Calculated properties

[MACE-MPA-0 (machine-learned potential)] In2YN3 in Immm, orthorhombic, same cell size and shape as YSc2N3: shear modulus (Hill average) = 107.3 GPa, Young's modulus (Hill average) = 276.8 GPa
[MACE-MPA-0 (machine-learned potential)] NiFeMn in Fmm2, orthorhombic: shear modulus (Hill average) = 74.60 GPa, Young's modulus (Hill average) = 183.1 GPa, Poisson's ratio (Hill average) = 0.227, longitudinal speed of sound in a polycrystal = 5.067 km/s, transverse speed of sound in a polycrystal = 3.012 km/s, elastic Debye temperature = 441.1 K [experiment: NiFeMn (alloy, Fm-3m): shear modulus 76.1 GPa (293 K)]
[SevenNet-0 (machine-learned potential)] Ba2NI in R-3m, rhombohedral: shear modulus (Hill average) = 14.41 GPa, Young's modulus (Hill average) = 38.18 GPa, elastic constant C11 = 52.39 GPa, elastic constant C12 = 27.36 GPa, elastic constant C13 = 26.70 GPa, elastic constant C33 = 62.22 GPa
[SevenNet-0 (machine-learned potential)] Zn5CaO6 in R3, rhombohedral: shear modulus (Hill average) = 32.72 GPa, Young's modulus (Hill average) = 89.50 GPa, elastic constant C11 = 166.5 GPa, elastic constant C12 = 105.4 GPa, elastic constant C13 = 85.53 GPa, elastic constant C33 = 139.4 GPa
[GFN1-xTB (tight binding)] WZrS3Se in P3m1 (remark: doubtful: it relaxed to a cell whose proportions differ from the given one's by over 8%): shear modulus (Hill average) = 22.87 GPa, Young's modulus (Hill average) = 60.30 GPa, elastic constant C11 = 140.0 GPa, elastic constant C12 = 53.15 GPa, elastic constant C13 = 17.39 GPa
[PET-OMat-S (machine-learned potential)] NbFePb2O6 in Pmm2, orthorhombic: shear modulus (Hill average) = 23.87 GPa, Young's modulus (Hill average) = 62.54 GPa, Poisson's ratio (Hill average) = 0.310, longitudinal speed of sound in a polycrystal = 3.393 km/s, transverse speed of sound in a polycrystal = 1.780 km/s, elastic Debye temperature = 242.9 K
[PET-OMAD-S (machine-learned potential)] Zn2Sc2CP2 in P-6m2, hexagonal: shear modulus (Hill average) = 47.05 GPa, Young's modulus (Hill average) = 121.7 GPa, elastic constant C11 = 156.7 GPa, elastic constant C12 = 82.86 GPa, elastic constant C13 = 36.81 GPa, elastic constant C33 = 264.4 GPa
[GGA-PBEsol] 6H-zinc monosulfide, initial symmetry P63mc, configuration 1: shear modulus (Hill average) = 34.35 GPa, Young's modulus (Hill average) = 89.94 GPa, elastic constant C11 = 127.4 GPa, elastic constant C12 = 60.33 GPa, elastic constant C13 = 46.77 GPa [experiment: ZnS (F-43m): shear modulus 31.5 GPa (295 K, Voigt-Reuss-Hill average of measured elastic constants), Young's modulus 87.6 GPa]
[PET-OMat-S (machine-learned potential)] NiVSi in F-43m, cubic: shear modulus (Hill average) = 72.48 GPa, Young's modulus (Hill average) = 188.6 GPa, elastic constant C11 = 237.9 GPa, elastic constant C12 = 118.4 GPa, elastic constant C44 = 82.46 GPa
[MACE-MPA-0 (machine-learned potential)] InMn2NaTe4 in I-42m, tetragonal: shear modulus (Hill average) = 7.92 GPa, Young's modulus (Hill average) = 21.92 GPa, Poisson's ratio (Hill average) = 0.384, longitudinal speed of sound in a polycrystal = 3.085 km/s, transverse speed of sound in a polycrystal = 1.341 km/s, elastic Debye temperature = 136.9 K
[PET-MAD-S 1.6 (machine-learned potential)] W2AlAgO8 in C2/c, monoclinic: shear modulus (Hill average) = 55.06 GPa, Young's modulus (Hill average) = 145.8 GPa, Poisson's ratio (Hill average) = 0.325, longitudinal speed of sound in a polycrystal = 5.216 km/s, transverse speed of sound in a polycrystal = 2.659 km/s, elastic Debye temperature = 396.4 K
[DFT-LDA] galena (lead monosulfide): shear modulus (Hill average) = 35.04 GPa, Young's modulus (Hill average) = 89.15 GPa, elastic constant C11 = 164.0 GPa, elastic constant C12 = 15.89 GPa, elastic constant C44 = 20.12 GPa, Poisson's ratio (Hill average) = 0.272 [experiment: shear modulus 31.9 GPa (galena, 298 K, Voigt-Reuss-Hill average), Young's modulus 70.2 GPa (rock salt, ultrasonic sound velocity), C11 127 GPa (rock salt, 300 K), C12 29.8 GPa (300 K), C44 24.8 GPa (300 K), Poisson's ratio 0.27 (295 K, Voigt-Reuss-Hill average of measured elastic constants)]
[GFN1-xTB (tight binding)] 6H-carborundum: shear modulus (Hill average) = 135.7 GPa, Young's modulus (Hill average) = 333.2 GPa, elastic constant C11 = 399.1 GPa, elastic constant C12 = 125.5 GPa, elastic constant C13 = 84.57 GPa, elastic constant C33 = 450.3 GPa [experiment: shear modulus 194 GPa (6H, ceramic, representative of fully dense polycrystal), Young's modulus 401 GPa (6H, ceramic, sintered with 0.6 wt% B and 2 wt% C, 1.9% porosity, 96% 6H, flexure with strain gages), C11 502 GPa (6H, single crystal), C12 92 GPa (6H, single crystal, 298 K, mixed polytype specimen, predominantly 6H), C13 52 GPa (6H), C33 553 GPa (6-layer polytype, single crystal, 300 K)]
[CHGNet 0.3.0 (machine-learned potential)] InPNi2O6 in R3, rhombohedral: shear modulus (Hill average) = 51.63 GPa, Young's modulus (Hill average) = 141.2 GPa, elastic constant C11 = 266.6 GPa, elastic constant C12 = 159.7 GPa, elastic constant C13 = 123.7 GPa, elastic constant C33 = 253.7 GPa
[GFN1-xTB (tight binding)] fluorite-type cobalt disilicide: shear modulus (Hill average) = 44.67 GPa, Young's modulus (Hill average) = 123.4 GPa, elastic constant C11 = 219.5 GPa, elastic constant C12 = 150.7 GPa, elastic constant C44 = 53.21 GPa [experiment: Young's modulus 160 GPa, C11 225 GPa (single crystal, 298 K, ultrasonic), C12 138 GPa (single crystal, 298 K, ultrasonic), C44 84 GPa (single crystal, 298 K, ultrasonic)]
[SevenNet-l3i5 (machine-learned potential)] CuNi5Ru in P-6m2, hexagonal: shear modulus (Hill average) = 61.70 GPa, Young's modulus (Hill average) = 166.8 GPa, elastic constant C11 = 292.7 GPa, elastic constant C12 = 167.1 GPa, elastic constant C13 = 115.9 GPa, elastic constant C33 = 307.8 GPa
[PET-OMat-S (machine-learned potential)] NaLiBa2Bi2 in P-62m: shear modulus (Hill average) = 11.70 GPa, Young's modulus (Hill average) = 30.02 GPa, elastic constant C11 = 30.59 GPa, elastic constant C12 = 18.07 GPa, elastic constant C13 = 16.10 GPa, elastic constant C33 = 48.78 GPa
[PET-OMat-S (machine-learned potential)] BaHg2P2 in P-3m1: shear modulus (Hill average) = 18.45 GPa, Young's modulus (Hill average) = 48.86 GPa, elastic constant C11 = 90.01 GPa, elastic constant C12 = 29.00 GPa, elastic constant C13 = 29.59 GPa, elastic constant C33 = 64.64 GPa
[PET-OMat-S (machine-learned potential)] Mg2GeSiN4 in Pc, monoclinic: shear modulus (Hill average) = 94.82 GPa, Young's modulus (Hill average) = 236.7 GPa
[GGA-PBEsol] Ge4Si in R-3m, rhombohedral: shear modulus (Hill average) = 52.53 GPa, Young's modulus (Hill average) = 127.2 GPa, elastic constant C11 = 150.6 GPa, elastic constant C12 = 38.80 GPa, elastic constant C13 = 30.29 GPa
[PET-MAD-S 1.6 (machine-learned potential)] AlHf4N3 in P63/mmc, hexagonal: shear modulus (Hill average) = 121.0 GPa, Young's modulus (Hill average) = 296.1 GPa, elastic constant C11 = 329.7 GPa, elastic constant C12 = 94.90 GPa, elastic constant C13 = 121.0 GPa, elastic constant C33 = 278.3 GPa
[PET-MAD-S 1.6+D3(BJ) (machine-learned potential)] BiSbI6 in R3, rhombohedral: shear modulus (Hill average) = 7.18 GPa, Young's modulus (Hill average) = 17.83 GPa, elastic constant C11 = 24.41 GPa, elastic constant C12 = 6.96 GPa, elastic constant C13 = 5.59 GPa, elastic constant C33 = 19.30 GPa
[PET-OMat-S (machine-learned potential)] Cr3VSi4 in R3, rhombohedral: shear modulus (Hill average) = 103.6 GPa, Young's modulus (Hill average) = 260.1 GPa, elastic constant C11 = 314.0 GPa, elastic constant C12 = 107.8 GPa, elastic constant C13 = 108.4 GPa, elastic constant C33 = 321.0 GPa
[PET-MAD-S 1.6 (machine-learned potential)] Al3Rh in Pm-3m, cubic: shear modulus (Hill average) = 64.28 GPa, Young's modulus (Hill average) = 166.2 GPa, elastic constant C11 = 202.6 GPa, elastic constant C12 = 99.28 GPa, elastic constant C44 = 74.41 GPa, Poisson's ratio (Hill average) = 0.293
[PET-OMAD-S+D3(BJ) (machine-learned potential)] GaSc3Y2N6 in C2/m, monoclinic: shear modulus (Hill average) = 119.2 GPa, Young's modulus (Hill average) = 296.3 GPa
[SevenNet-l3i5 (machine-learned potential)] VTiC2 in Imma, orthorhombic: shear modulus (Hill average) = 157.9 GPa, Young's modulus (Hill average) = 392.0 GPa, highest zone-centre vibration of the computed cell = 732.1 cm⁻¹, energy relative to the R-3m order = 23.18 meV/atom, Poisson's ratio (Hill average) = 0.241, longitudinal speed of sound in a polycrystal = 9.326 km/s
[PET-OMAD-S (machine-learned potential)] TiSiC2 in P63mc, hexagonal: shear modulus (Hill average) = 73.86 GPa, Young's modulus (Hill average) = 194.9 GPa, elastic constant C11 = 317.8 GPa, elastic constant C12 = 106.9 GPa, elastic constant C13 = 111.2 GPa, elastic constant C33 = 325.4 GPa
[SevenNet-l3i5+D3(BJ) (machine-learned potential)] LiNa3BrCl3 in Ima2, orthorhombic: shear modulus (Hill average) = 2.62 GPa, Young's modulus (Hill average) = 7.53 GPa, highest zone-centre vibration of the computed cell = 368.9 cm⁻¹, energy relative to the R3m order = 0.697 meV/atom, Poisson's ratio (Hill average) = 0.437, longitudinal speed of sound in a polycrystal = 3.427 km/s
[GGA-PBE] SiGe in R-3m, rhombohedral: shear modulus (Hill average) = 55.04 GPa, Young's modulus (Hill average) = 132.4 GPa, elastic constant C11 = 154.9 GPa, elastic constant C12 = 38.53 GPa, elastic constant C13 = 29.65 GPa
[SevenNet-0 (machine-learned potential)] TaRuO4 in Cmmm, orthorhombic: shear modulus (Hill average) = 65.59 GPa, Young's modulus (Hill average) = 180.2 GPa
[SevenNet-0 (machine-learned potential)] WHfSiGeO8 in Imm2, orthorhombic: shear modulus (Hill average) = 86.62 GPa, Young's modulus (Hill average) = 230.8 GPa, Poisson's ratio (Hill average) = 0.333, longitudinal speed of sound in a polycrystal = 6.693 km/s, transverse speed of sound in a polycrystal = 3.352 km/s, elastic Debye temperature = 509.5 K
[r2SCAN meta-GGA] silver monoiodide (AgI) in Fm-3m, cubic: shear modulus (Hill average) = 11.93 GPa, Young's modulus (Hill average) = 32.49 GPa, elastic constant C11 = 57.74 GPa, elastic constant C12 = 29.96 GPa, elastic constant C44 = 10.77 GPa [experiment: AgI (β, P63mc): shear modulus 4.4 GPa, Young's modulus 12 GPa]